[DFT-PBEsol] Li2SnWO6 (P4/m), at 5 GPa: change in volume = -3.097 %
[DFT-PBEsol] NiSb2Te4, 2D form, strained +2% along both in-plane axes: density of states within about 0.2 eV of the Fermi level = 0.912 states/eV per atom
[DFT-PBE] BaSrH4 (P4/mmm): hole mass (harmonic mean over directions) = 0.376 m_e
[DFT-PBE] CsCl-type silver(I) bromide (Pm-3m): volume = 23.2 Å³/atom [experimental value: AgBr (Fm-3m): volume 24.04 Å³/atom (diffraction)]